Computed values

Compound; Symmetry; Case; experimental value; Theory; Remark; Result
ZnAl2Se4; I-4; -1% uniaxial strain along [001]; unstrained ZnAl2Se4 (I-4): volume = 23.58 Å³/atom (diffraction); PET-OMat-S (machine-learned potential); -; cell volume per atom 25 Å^3/atom
Ba2FeNbO6; P4/mmm; -2% biaxial strain in the (110) plane; -; AM05; not the ground state; "electronic density of states near the Fermi level (within about 0.2 eV) 0.267 states/eV per atom; spin polarization P close to the Fermi level -34.44 %; largest on-site spin moment 3.171 μ_B; strain energy per atom 8.771 meV per atom; mean in-plane stress (negative in compression) -5.455 GPa"
Ta2NbMoC4; C2/m; under biaxial strain of -1.5% in the (100) plane; -; DFT-PBEsol; -; "longest Mo–X distance (X = first-shell neighbor) 2.205 angstrom; ε⊥ (normal to the (100) plane) 1.215 %"
CuIn2Sn2; I4/mmm; -; -; PET-OMAD-S (machine-learned potential); -; elastic tensor component C44 5.28 GPa
FeCoPd2; Fm-3m; -; -; DFT-PBE; -; "electronic density of states near the Fermi level (within about 0.2 eV) 1.449 states/eV per atom; mean magnitude of the group velocity on the Fermi surface 2.332 10⁵ m/s; spin polarization P close to the Fermi level -85.87 %; largest on-site spin moment 3.062 μ_B"
FeCo2; C2/m; -1.5% [001] uniaxial strain; -; DFT-PBEsol; -; cell volume per atom 11 Å^3/atom
LiInSeTe; P3m1; -; -; DFT-PBEsol; -; formation energy per atom -0.7 eV atom⁻¹
Hf4SnSe10; -; sheet; -; DFT-r2SCAN; -; calculated minimum direct band gap 1.023 eV
PtNi3GeSi3; Pm; +3% [001] uniaxial strain; -; SevenNet-l3i5 (machine-learned potential); -; cell volume per atom 13 Å^3/atom
HfTaGeO6; Imm2; -; -; DFT-r2SCAN; -; longest O–X distance (X = first-shell neighbor) 2.590 angstrom
VSnSe4; P-3m1; -; -; LDA (VWN); doubtful: the average over energy may be far from the value at the Fermi level itself, and can even change the other way; electronic density of states near the Fermi level (within about 0.2 eV) 0.448 states/eV per atom
cubic CsPbBr3; -; -; -; LAK; -; calculated minimum direct band gap 2.398 eV
zinc-blende CdS; -; -; "CdS (P63mc): transverse speed of sound = 1.8 km/s (300 K); CdS (wurtzite, P63mc): Debye temperature = 220 K"; DFT (LDA); -; "S-wave velocity of the polycrystalline material 1.879 km s⁻¹; θD from the mean sound velocity 220.3 K"
Ba3Ti2SnO9; P4/mmm; -; -; DFT-PBEsol; doubtful; hole effective mass (harmonic mean over directions) 1.358 m₀
SnZnS2; Pm; under biaxial strain of -3% in the (010) plane; -; rev-vdW-DF2; -; "a-axis lattice constant 4.212 angstrom; unit-cell parameter b 3.960 angstrom; c 5.813 angstrom; volumetric mass density 4.354 g cm⁻³; average nearest-neighbor distance 2.373 angstrom; minimum first-shell coordination distance d_min of S 2.282 angstrom"
Ni3Fe; Fm-3m; -; Ni3Fe (Pm-3m): ordered moment = 2.97 μB (for Fe, neutron diffraction); DFT (LDA); -; "mean magnitude of the group velocity on the Fermi surface 2.405 10⁵ m/s; largest on-site spin moment 2.745 μ_B"
La2AlTaO7; Cmmm; -; -; DFT-HSE06; -; calculated energy band gap 1.9 eV
B3NPAs; P3m1; -; -; DFT-PBE; -; cell volume per atom 11 Å^3/atom
Mg2ZrO4; Imma; +3% [010] uniaxial strain; -; DFT-PBEsol; -; "longest O–X distance (X = first-shell neighbor) 2.128 angstrom; avg. transverse strain εT -0.918 %"
Sn2PtTe6; P-3m1; -; -; r²SCAN+rVV10; doubtful; electronic density of states near the Fermi level (within about 0.2 eV) 0.435 states/eV per atom
NiCdO4; Amm2; 15 GPa; -; PBE+D3(BJ); doubtful; c 11.02 angstrom
SnGeSc2Sb2S8; C222; under biaxial strain of +1.5% in the (001) plane; -; DFT-PBE; -; calculated minimum direct band gap 0.241 eV
CsBe2BO3F2; R32; -; -; DFT-PBEsol; doubtful; hole effective mass (harmonic mean over directions) 2.524 m₀
LaAlO3; Imma; -; LaAlO3 (R-3c): band gap = 5.6 eV (single crystal, optical measurement); AM05; -; calculated minimum direct band gap 3.718 eV
Fe7Zn5C3; Pmma; -; -; DFT-PBE; -; formation energy per atom 0.1 eV atom⁻¹
RuSi2; Fm-3m; -; -; DFT-PBE; -; "volumetric mass density 5.681 g cm⁻³; average nearest-neighbor distance 2.462 angstrom; a-axis lattice constant 5.686 angstrom; average Ru-site bond length (8 nearest neighbors) 2.462 angstrom"
AuAg9In2; Cmmm; under biaxial strain of +2.4% in the (001) plane; -; DFT-PBE; -; "longest Au–X distance (X = first-shell neighbor) 3.042 angstrom; ε⊥ (normal to the (001) plane) -4.084 %"
InBN2; R3m; 2.5 GPa; -; DFT-PBEsol; -; hole effective mass (harmonic mean over directions) 0.351 m₀
HfTi3N2; Pmn2_1; under biaxial strain of +1.2% in the (001) plane; -; DFT-r2SCAN; -; "a-axis lattice constant 3.121 angstrom; unit-cell parameter b 10.20 angstrom; c 4.988 angstrom; volumetric mass density 7.326 g cm⁻³; average nearest-neighbor distance 2.107 angstrom; minimum first-shell coordination distance d_min of Ti 2.075 angstrom"
wurtzite LiBr; P63mc; -; LiBr (rocksalt, Fm-3m): bulk modulus = 23.8 GPa (293 K); DFT-r2SCAN; -; compression modulus 21 GPa
Ba3NiTa2O9; P-3m1; -; -; DFT-r2SCAN; -; largest on-site spin moment 1.699 μ_B
Ti2TaVSi4; Pmmm; +1.5% [010] uniaxial strain; -; DFT-PBEsol; -; cell volume per atom 14 Å^3/atom